compound  symmetry  expt.  method  volume [Å^3/atom]
alpha-GeS  -  volume = 20.54 Å³/atom (diffraction)  r²SCAN+D4  21
Ga2MgGeN4  I-42m  -  r2SCAN meta-GGA  12
Cs7SiAs7S15  P1  -  r²SCAN+rVV10  32
Cs2SrCaBr6  P21/c  -  r2SCAN meta-GGA  39
AgLi4I5  Pna21  -  r²SCAN+rVV10  32
Mn5KGe3  P4/mmm  -  r2SCAN meta-GGA  18
Rh3ScGe2  P63/mmc  -  r2SCAN meta-GGA  15
InLaAs  P4/nmm  -  r²SCAN+rVV10  28
Pb2Ag37  P-3  -  r2SCAN meta-GGA  18
V2NbO6  Pc  -  r²SCAN+U  11
BiCs3O4  Pnma  -  r²SCAN+rVV10  26
In4Zn4Pd4IrLi3  Fm-3m  -  rev-vdW-DF2  16
Rh2MnSb  I4/mmm  -  r2SCAN meta-GGA  15
Cu2SbAsTe2  Pmn21  -  r2SCAN meta-GGA  27
Cu5Bi5Pb4BaO10Se5  P4/n  -  r²SCAN+rVV10  18
Ga2Au2Cu7Pt4Ir  P2/m  -  r2SCAN meta-GGA  14
Os4Hf9B  P63/mmc  -  r2SCAN meta-GGA  18
AlMg2Ca2LiN4  C2/m  -  r2SCAN meta-GGA  12
CuLa3SiS7  P63  -  HSE06 hybrid DFT  22
Ti4MgC2N3  P63/mmc  -  r2SCAN meta-GGA  10
Ni7In4Ge3  P6/m  -  r2SCAN meta-GGA  16
AcLaO3  P3m1  -  r2SCAN meta-GGA  17
Ti2LaBaN4  P4mm  -  r2SCAN meta-GGA  15
MgZnGa2Al2Te2Se6  C2  -  r²SCAN+rVV10  26
Al2Gd4O9  P21/c  -  r2SCAN meta-GGA  14
VAl2CuN4  I-42m  -  r2SCAN meta-GGA  11
SnCuNaTe2  Pnma  -  r²SCAN+rVV10  27
TiCr4Al3O12  R-3  -  r2SCAN meta-GGA  9
Cr3RbO5  P21/m  -  r2SCAN meta-GGA  12
Mo3N4  P63/m  -  r2SCAN meta-GGA  12
NbLu3O7  Cm  -  r2SCAN meta-GGA  12
FeMn2Sr8N8  C2/m  -  r2SCAN meta-GGA  19